Computed values

BaInAlTe4 [P4/nbm] by PET-MAD-S 1.6 (machine-learned potential) => volume per atom 38.0 Å³ per atom
In3GaSe3S [Cm], at 2 GPa by rVV10 => volume per atom 27.0 Å³ per atom
monoclinic Ca$_6$Se$_3$TeS$_2$ [C2/m, no. 12] by DFT (PBEsol) => volume per atom 25.2 Å³ per atom
RuRh [Pmmn] by MACE-MPA-0 (machine-learned potential) => volume per atom 14.1 Å³ per atom
cubic copper silicide (Cu$_7$Si) [Fm$\bar{3}$m, no. 225] by DFT (r2SCAN) => volume per atom 11.5 Å³ per atom
orthorhombic Ti$_2$CuAl$_3$ intermetallic [Cmmm, no. 65] by DFT (PBEsol) => volume per atom 14.8 Å³ per atom
CdMg2O3 [P3m1] by MACE-MPA-0 (machine-learned potential) => volume per atom 13.7 Å³ per atom
TiMo2CN2 [P3m1] by r2SCAN+rVV10 => volume per atom 10.0 Å³ per atom
chalcopyrite cadmium tin diarsenide, +3% uniaxial strain parallel to [110] by PET-OMAD-S+D3(BJ) (machine-learned potential) => volume per atom 27.4 Å³ per atom
rhombohedral niobium gold carbide (Nb$_2$AuC) [R3m, no. 160] by DFT (r2SCAN) => volume per atom 15.0 Å³ per atom
cubic cesium silver bromide (Cs$_3$AgBr$_4$) [Pm$\bar{3}$m, no. 221] by DFT (LDA) => volume per atom 38.5 Å³ per atom
Mg2CdZnO4 [R-3m], +1% uniaxial strain along [0001] by DFT (PBEsol) => volume per atom 10.4 Å³ per atom
orthorhombic InCd$_2$NaSe$_2$S$_2$ [Fmm2, no. 42] by PET-OMat-S+D3(BJ) (machine-learned potential) => volume per atom 27.4 Å³ per atom
SrGaB2O6 [R-3], -0.5% biaxial strain in the (0001) plane by DFT (r2SCAN) => volume per atom 11.3 Å³ per atom
Au2SnSb [R3m] by DFT (r2SCAN) => volume per atom 23.7 Å³ per atom
monoclinic potassium rubidium palladium oxide (KRbPdO$_2$) [C2/m, no. 12] by MACE-MPA-0 (machine-learned potential) => volume per atom 18.2 Å³ per atom
elemental gallium-III by DFT (PBEsol) => volume per atom 17.7 Å³ per atom [experiment: Ga (Cmcm): volume = 18.63 Å³/atom (220 K, diffraction)]
orthorhombic barium copper indium sulfide (BaCu$_2$InS$_4$) [I222, no. 23] by PET-OMat-S (machine-learned potential) => volume per atom 22.8 Å³ per atom
Ba2Ga4Te3Se5 [Pm] by HISS => volume per atom 31.6 Å³ per atom
orthorhombic osmium monoboride [Immm, no. 71] by DFT (r2SCAN) => volume per atom 10.5 Å³ per atom
monoclinic Bi$_3$Cs$_3$SeS$_5$ [Cm, no. 8] by DFT (PBEsol) => volume per atom 30.2 Å³ per atom
monoclinic ordered Mg$_{0.5}$Hg$_{0.5}$S [Cm, no. 8] by DFT (PBEsol) => volume per atom 23.8 Å³ per atom
orthorhombic titanium gallium silicide (TiGaSi) [Cmcm, no. 63], biaxially strained by -1.2% in the (001) plane by DFT (r2SCAN) => volume per atom 14.7 Å³ per atom
cubic Zr$_6$PtZn intermetallic [Pm$\bar{3}$, no. 200] by DFT (LDA) => volume per atom 19.2 Å³ per atom